Task: estimate the PET-OMAD-S (machine-learned potential) result for Au₃PSe₄ [I-42m].
Answer: formation energy 0.09 eV/atom

Q: What does rVV10 give for MnMo₂S₂Se₄ [P3m1] (remark: not the ground state; doubtful)?
A: The density of states within about 0.2 eV of the Fermi level is 0.349 states/eV per atom, the spin polarisation near the Fermi level is 39.38 % and the largest spin moment on one atom is 1.567 μB.

Task: estimate the rVV10 result for CsCl-type FeCo (uniaxially strained by +1.6% along [001]).
Answer: orbital moment of the most magnetic element 0.060 μB, energy relative to the unstrained cell 1.335 meV/atom and uniaxial stress, positive in tension 2.280 GPa

Q: What does PBEsol give for Pt4CoNi [P4/nmm]?
A: The volume is 13.6 Å³/atom.

Q: What does r2SCAN give for Sc₃Y₃AsS₅ [Cm]?
A: The lattice constant a is 6.639 Å, the lattice constant b is 11.53 Å, the lattice constant c is 6.644 Å, the density is 4.407 g/cm³, the mean distance to the nearest neighbour is 2.662 Å and the β of the conventional cell is 109.3 °.

Task: estimate the HSE06 result for Cu₅Pt₄Co₃ [P3m1] (remark: doubtful: the cell isn't fully relaxed).
Answer: density of states within about 0.4 eV of the Fermi level 0.402 states/eV per atom, spin polarisation near the Fermi level -10.14 % and largest spin moment on one atom 2.284 μB

Q: What does PBEsol give for Sr4SnGeO8 [Cmmm]?
A: The volume is 13.8 Å³/atom.

Task: estimate the rVV10 result for Bi3S4 [R-3m] (+1.6% biaxial strain in the (0001) plane, other dimensions held).
Answer: density of states within about 0.2 eV of the Fermi level 0.352 states/eV per atom, energy relative to the unstrained cell 4.870 meV/atom and mean in-plane stress, positive in tension 1.863 GPa

Task: estimate the PBEsol result for Ge₄STe₃ [R3m].
Answer: shear modulus (Hill average) 29.70 GPa, Young's modulus (Hill average) 73.17 GPa, elastic constant C11 93.95 GPa, elastic constant C12 22.29 GPa, elastic constant C13 33.23 GPa and elastic constant C33 53.50 GPa

Task: estimate the r2SCAN result for TiV2W [Immm] (-3% biaxial strain in the (100) plane, other dimensions held).
Answer: density of states within about 0.2 eV of the Fermi level 1.253 states/eV per atom, mean Fermi velocity 3.355 10⁵ m/s, energy relative to the unstrained cell 37.76 meV/atom and mean in-plane stress, positive in tension -14.56 GPa

Task: estimate the MACE-MPA-0 (machine-learned potential) result for A15 V3Ir [Pm-3n].
Answer: volume 13.4 Å³/atom
Experimentally, it has a volume of 13.70 Å³/atom (diffraction).

Task: estimate the PBEsol result for PdTe2 [Pa-3].
Answer: longitudinal speed of sound in a polycrystal 3.925 km/s, transverse speed of sound in a polycrystal 1.829 km/s and elastic Debye temperature 213.5 K
When PdTe2 (trigonal CdI2 type, P-3m1) is measured, the Debye temperature is 202 K (single crystal, calorimetric, thermal relaxation calorimetry).

Task: estimate the LDA result for Zn₂BePbTe₄ [P3m1] (remark: doubtful: the gap is so narrow that the bands may be inverted).
Answer: hole mass (harmonic mean over directions) 0.319 m_e

Task: estimate the MGGAC result for CoUP₂ [P4/nmm] (+3% [001] uniaxial strain, lateral dimensions fixed) (remark: doubtful).
Answer: density of states within about 0.2 eV of the Fermi level 0.549 states/eV per atom, spin polarisation near the Fermi level 49.70 % and largest spin moment on one atom 2.099 μB

Task: estimate the GW (G0W0 from HSE06) result for AgRuF₆ [P-31c] (pressurized to 5 GPa).
Answer: theoretical band gap 3.44 eV

Q: What does GW (G0W0 from HSE06) give for carbon ditelluride (CTe₂) [Pbcn]?
A: The theoretical smallest direct gap is 2.484 eV.

Q: What does SevenNet-l3i5 (machine-learned potential) give for Ta₂HfC [Amm2]?
A: The volume is 16.2 Å³/atom.

Task: estimate the PBEsol result for Ga₂Ti₆O [Fm-3m].
Answer: lowest optical phonon at the zone centre (negative if imaginary) 156.1 cm⁻¹

Task: estimate the r2SCAN result for NiTaHf₂Si₄ [Pmm2].
Answer: lattice constant a 3.770 Å, lattice constant b 6.808 Å, lattice constant c 4.822 Å, density 9.510 g/cm³ and mean distance to the nearest neighbour 2.477 Å

Q: What does OFR2 give for SnY₄Te₄ [C2/m]?
A: The density of states within about 0.2 eV of the Fermi level is 0.081 states/eV per atom.

Task: estimate the OFR2 result for Ag₄SiCSe₆ [Pm].
Answer: reflectance at 589 nm 30.77 %, refractive index at 589 nm 3.250, extinction coefficient at 589 nm 0.846, refractive index at 193 nm 1.738 and extinction coefficient at 193 nm 1.557

Q: What does PET-OMat-S (machine-learned potential) give for Ta₂P [Pnma]?
A: The bulk modulus is 204 GPa.

Task: estimate the rVV10 result for C8H10N2O3 [Cc] (at 2 GPa) (remark: without LO-TO splitting).
Answer: highest zone-center phonon 3219 cm-1

Q: What does r2SCAN give for UPt2 [Cmcm] (remark: doubtful: it includes the strain energy of another functional's geometry)?
A: The formation energy is -0.90 eV/atom.